Simulation summary

Within LDA, In5GaN6 [P31m] (uniaxially strained by +2% along [1-100]) is found to have a strain energy E_s of 2.968 meV per atom and a uniaxial tensile stress (negative in compression) of 3.416 GPa. Within PBE+U, Co2Ni9ZnO16 [P-4m2] is found to have a unit-cell parameter a of 5.850 Å and a unit-cell parameter c of 8.322 Å. Ba2SnTiO6 [Amm2] was studied in PBEsol, where its unit-cell parameter a equals 8.060 Å, its lattice constant b equals 5.790 Å, its unit-cell parameter c equals 5.815 Å, its theoretical density equals 6.574 g cm⁻³, its average nearest-neighbor distance equals 2.125 Å and its shortest Ba–neighbor distance in the first coordination shell equals 2.815 Å. La5Pb3 [P63/mcm] was studied in r²SCAN, where its unit-cell parameter a equals 9.584 Å, its unit-cell parameter c equals 7.136 Å, its theoretical density equals 7.700 g cm⁻³, its average nearest-neighbor distance equals 3.329 Å, its shortest La–neighbor distance in the first coordination shell equals 3.289 Å and its longest La bond length in the first coordination shell equals 4.255 Å. Within SCAN, InGa3N4 [Pm] (-1% uniaxial strain along [010]) is found to have a volume of 12 Å3/atom. Within PBEsol, InGaAlP3 [Cm] is found to have a bulk elastic modulus of 79 GPa. Within r²SCAN, ordered Ge0.5Si0.5O2 [P21] ((001) biaxial strain, ε = -1.5%) is found to have a strain energy E_s of 1.133 meV per atom and a ⟨σ_∥⟩ (tension positive) of -0.864 GPa. AuGaSSe [Cm] was studied in PBE+D3(BJ), where its ΔH_f equals -0.1 eV atom⁻¹. Within PBEsol, Ta2WC3 [Immm] is found to have a ΔH_f of -0.4 eV atom⁻¹. Within PBEsol+U, Pb2TiSnO6 [Amm2] (shear strain of +6.75% between the [001] and [010] directions) (remark: doubtful) is found to have a hole conductivity effective mass (directional harmonic mean) of 0.750 m₀. Within MACE-MPA-0+D3(BJ) (machine-learned potential), lanthanum oxyiodide [P4/nmm] is found to have a volume of 25 Å3/atom. Experiment gives it a volume of 26.12 Å³/atom (diffraction). Within PBEsol, Ta4BC [P4/mcc] is found to have a calculated E_gap of 0.0 eV. Within RPBE, InAlPSb [Pmm2] (+2% biaxial strain in the (001) plane) is found to have a calculated direct band gap of 0.271 eV. HfZrGeSiS8 [I-4] was studied in MACE-MPA-0 (machine-learned potential) (remark: without LO-TO splitting), where its maximum zone-center phonon frequency (no LO-TO splitting) equals 390 cm⁻¹. Within PBEsol, SnGeSeTe [Pmm2] (remark: without LO-TO splitting) is found to have a maximum zone-center phonon frequency (no LO-TO splitting) of 160 cm⁻¹. CeAgCuGe2 [I-4m2] ((001) biaxial strain, ε = -0.5%) was studied in PBE, where its volume equals 19 Å3/atom. TaMo2ReS8 [Pmm2] was studied in rev-vdW-DF2, where its ΔH_f equals -1.0 eV atom⁻¹. Within LDA, 1T-vanadium disulfide [P-3m1] (constrained to the CrS2 lattice) is found to have a magnetization M of 0.2 μB per atom. Within PET-OMat-S (machine-learned potential), Cs4V2S5 [Cm] ((010) biaxial strain, ε = -0.8%) is found to have a volume of 43 Å3/atom. hexagonal-diamond germanium (shear strain of +1.5% between the [1-100] and [0001] directions) was studied in GFN1-xTB (tight binding), where its strain energy E_s equals 0.462 meV per atom and its shear stress σ_s equals 0.404 GPa. SrTiO3 [P4mm] was studied in r²SCAN, where its unit-cell parameter a equals 3.904 Å, its unit-cell parameter c equals 3.922 Å, its theoretical density equals 5.098 g cm⁻³ and its average nearest-neighbor distance equals 2.079 Å. As measured, SrTiO3 (cubic, Pm-3m) has a density of 5.15 g/cm³. Within PBE, Cd3SeTe2 [P-3m1] (P = 1 GPa) is found to have a unit-cell parameter a of 4.193 Å, a unit-cell parameter c of 10.45 Å, a theoretical density of 7.009 g cm⁻³, an average nearest-neighbor distance of 2.957 Å and a Cd-site bond length averaged over the 6 nearest neighbours of 2.983 Å. cupric oxide [P63/mmc] (P = 2.5 GPa) was studied in LDA (remark: doubtful), where its mean density of states in a window of roughly ±0.4 eV centred on E_F equals 0.908 states/eV per atom. Pt4CuAl10 [I4/mmm] (uniaxially strained by -1.2% along [110]) was studied in PBE, where its mean density of states in a window of roughly ±0.4 eV centred on E_F equals 0.367 states/eV per atom, its strain energy E_s equals 0.689 meV per atom and its uniaxial tensile stress (negative in compression) equals -1.134 GPa. Within PBE+U, cobalt aluminate [Fd-3m] ((001) biaxial strain, ε = +3.6%) is found to have a max. atomic spin moment m_s of 2.732 Bohr magnetons. Experimentally, unstrained CoAl2O4 (spinel, Fd-3m) has an ordered moment of 1.9 μB (for Co, collinear, along [001]). MgAg [R-3m] (-4.5% biaxial strain in the (0001) plane) was studied in PBEsol, where its mean density of states in a window of roughly ±0.2 eV centred on E_F equals 0.311 states/eV per atom, its strain energy E_s equals 37.43 meV per atom and its ⟨σ_∥⟩ (tension positive) equals -7.996 GPa. Within LDA (VWN), ScCoSi [Pnma] is found to have a mean density of states in a window of roughly ±0.4 eV centred on E_F of 0.546 states/eV per atom. MgCdInGa3O8 [R3m] was studied in PBE, where its calculated E_gap equals 2.0 eV. ordered Si2.25Ge0.75N4 [P1] ((100) biaxial strain, ε = -1.5%) was studied in PBE, where its lowest optical-branch frequency at the BZ center (negative for an imaginary mode) equals 149.4 cm⁻¹, its mean high-frequency relative permittivity equals 4.481 and its directionally averaged long-wavelength refractive index equals 2.117. Within PW91, spinel cadmium gallate is found to have a ΔH_f of -1.7 eV atom⁻¹. In experiments on it, the formation enthalpy is -324.1 kcal/mol (298 K). KCu4Se3 [P4/mmm] (uniaxially strained by +2.4% along [100]) was studied in r2SCAN+D3(BJ), where its mean density of states in a window of roughly ±0.2 eV centred on E_F equals 0.430 states/eV per atom. Within r²SCAN, Ba2PbSn3O9 [P4/mmm] is found to have a unit-cell parameter a of 4.118 Å, a unit-cell parameter c of 12.35 Å, a theoretical density of 7.787 g cm⁻³, an average nearest-neighbor distance of 2.224 Å, a shortest Ba–neighbor distance in the first coordination shell of 2.912 Å and a longest Ba bond length in the first coordination shell of 2.925 Å.